DFT results

According to DFT (LDA), Ga2SeTe2 (Imm2) (+2% biaxial strain in the (001) plane) has an average volume per atom of 28.2 Å³/atom. When Bi2Se2Te (R-3m) is measured, the volume is 29.43 Å³/atom (diffraction). According to PET-OMat-S+D3(BJ) (machine-learned potential), skippenite (Bi2Se2Te) (R-3m) has an average volume per atom of 30.1 Å³/atom. According to r2SCAN-L, Hf2GeN (P63/mmc) (+1.2% (0001) biaxial strain) has an average volume per atom of 15.4 Å³/atom. At the DFT-PBEsol level, LiAgAl2Se4 (I-42m) shows an average volume per atom of 23.3 Å³/atom. According to OFR2, ordered ZnS0.5Se0.5 (P3m1) has an average volume per atom of 20.9 Å³/atom. At the DFT-PBEsol level, SrCu2Al9 (P6/mmm) shows an average volume per atom of 18.0 Å³/atom. At the PET-MAD-S 1.6 (machine-learned potential) level, CaAlF6 (Fm-3m) (-0.75% uniaxial strain along [111]) shows an average volume per atom of 16.5 Å³/atom. At the BLYP level, CuAuIn (Imma) shows an average volume per atom of 21.4 Å³/atom.